formula  space group  case  theory  remark  result  experimental value
Fe9CoPt2  P2/m  +2.4% shear strain between [001] and [010]  PBEsol  -  average nearest-neighbor distance ⟨dNN⟩ 2.451 Å; shortest Fe nearest-neighbour distance 2.396 Å; longest Fe–X distance (X = first-shell neighbor) 3.177 Å  -
ScVSn2  Pmn21  spins ferromagnetic  PBE  -  average DOS within approximately ±0.2 eV of the Fermi level 0.634 states/eV per atom; spin polarization P close to the Fermi level 4.13 %; maximum local spin moment 1.436 μ_B  -
WMoS2Se2  P3m1  +0.75% biaxial strain in the (0001) plane  PBE+D3(BJ)  -  hole effective mass mh* harmonically averaged over directions 0.765 m0; strain energy 1.481 meV/atom; avg. in-plane stress (+ = tension) 1.882 GPa  -
cinnabar-type CdTe  -  on the lattice of HgTe  MACE-MPA-0+D3(BJ) (machine-learned potential)  -  elastic stiffness coefficient c44 19.08 GPa; Hill-averaged Poisson ratio 0.339; polycrystalline longitudinal elastic wave velocity vl 3.296 km/s; transverse wave speed cT in a polycrystalline solid 1.625 km/s; ΘD (elastic) 173.3 K  unstrained CdTe (F-43m): longitudinal speed of sound 3.08 km/s; unstrained CdTe (phase not stated): Debye temperature 158 K (low-temperature limit); unstrained CdTe (zincblende, F-43m): Poisson's ratio 0.41, transverse speed of sound 1.7 km/s (300 K)
ZrVN2  P-6m2  -  MACE-MPA-0 (machine-learned potential)  -  frequency of the lowest Γ-point optical mode (negative values denote imaginary frequencies) 148.2 1/cm  -
CrAu4  I4/m  on the lattice of TiAu4  PBE  -  average DOS within approximately ±0.2 eV of the Fermi level 0.500 states/eV per atom; spin polarization P close to the Fermi level 28.29 %; maximum local spin moment 3.534 μ_B; direction-averaged Drude plasma frequency 5.531 eV; in-plane Drude plasma frequency 5.622 eV; c-axis Drude plasma frequency 5.344 eV  unstrained CrAu4 (Au4X structure, I4/m): ordered moment 3.2 μB (for Cr, literature magnetic measurement)
ZrRu2Nb2N5  Imm2  at 15 GPa  PBE  -  average DOS within approximately ±0.2 eV of the Fermi level 0.474 states/eV per atom  -
SiGe  P3m1  at 2 GPa  GFN1-xTB (tight binding)  without LO-TO splitting  highest phonon wavenumber at q = 0 (without LO–TO splitting) 454 1/cm  Si0.5Ge0.5 (diamond-type random alloy, Fd-3m): highest zone-centre phonon 490 cm⁻¹ (film, 300 K, Raman scattering)
half-Heusler MnPtSn  F-43m  at 12 GPa  PBE  -  average DOS within approximately ±0.2 eV of the Fermi level 0.568 states/eV per atom; mean Fermi velocity ⟨vF⟩ 5.102 10⁵ m/s; spin polarization P close to the Fermi level -13.01 %; maximum local spin moment 3.460 μ_B  MnPtSn (cubic half-Heusler, F-43m) at ambient pressure: ordered moment 3.52 μB (for Mn, 2 K, powder neutron diffraction)
WMo7  P2/m  -  MACE-MPA-0 (machine-learned potential)  -  Hill shear modulus 116.2 GPa; polycrystalline Young's modulus (Hill) 310.8 GPa  -
MnCoB8  P2/m  -  PBE  -  lattice constant a 4.612 Å; b-axis lattice constant 2.949 Å; c 5.318 Å; volumetric mass density 4.601 g cm⁻³; average nearest-neighbor distance ⟨dNN⟩ 1.778 Å; conventional-cell β 90.37 °  -
γ-InSe  R3m  +1% biaxial strain in the (0001) plane  rVV10  -  volume per atom 31.0 Å3/atom  -
spinel ZnCr2Se4  -  -  SCAN  -  magnetic moment per atom 0.86 Bohr magnetons per atom  saturation moment per atom 0.8571 μB (spinel, 2 K, magnetisation)
Cu2O  Pn-3m  -  PBEsol  without LO-TO splitting  highest phonon wavenumber at q = 0 (without LO–TO splitting) 664 1/cm  highest zone-centre phonon 605 cm⁻¹ (cuprite, single crystal, infrared reflectance with Kramers-Kronig transformation)
GeSSe  -  sheet, on the lattice of HfSSe  PBEsol  doubtful  ionisation energy 6.53 eV  -
CsRbAg4I6  Amm2  -1.2% uniaxial strain along [010]  PBEsol  -  longest I–X distance (X = first-shell neighbor) 2.918 Å; ⟨ε⊥⟩ 0.434 %  -
TaNbCN  P4/mmm  -2.4% biaxial strain in the (100) plane  r²SCAN  -  c 4.351 Å; volumetric mass density 11.71 g cm⁻³; average nearest-neighbor distance ⟨dNN⟩ 2.175 Å; shortest N nearest-neighbour distance 2.175 Å; longest N–X distance (X = first-shell neighbor) 2.212 Å; lattice strain Δd/d0 of the (100) planes 2.048 %  -
orthorhombic MnCoSi  -  -  PBE  -  longest Mn–X distance (X = first-shell neighbor) 2.755 Å  -
Ga3V3N8  P-6  +1.5% uniaxial strain along [0001]  PBEsol  -  strain energy 1.924 meV/atom; longitudinal stress in uniaxial tension (+) or compression (−) 3.389 GPa  -
LaZn5  P6/mmm  -0.8% biaxial strain in the (0001) plane  SevenNet-0 (machine-learned potential)  -  strain energy 0.697 meV/atom; avg. in-plane stress (+ = tension) -0.759 GPa  -
Pt2Ru2GeSi3  Pm  -  SevenNet-0 (machine-learned potential)  without LO-TO splitting  highest phonon wavenumber at q = 0 (without LO–TO splitting) 331 1/cm  -
TaWSe2Te2  P-6m2  -3% uniaxial strain along [1-100], other dimensions held  rev-vdW-DF2  -  average DOS within approximately ±0.2 eV of the Fermi level 0.550 states/eV per atom; strain energy 9.887 meV/atom; longitudinal stress in uniaxial tension (+) or compression (−) -4.339 GPa  -
CdCuO2  P4/mmm  -  SevenNet-l3i5 (machine-learned potential)  -  E_form -0.69 eV per atom  -
SrCr9P5  P63/mmc  -  PBE  -  lattice constant a 6.919 Å; c 10.14 Å  -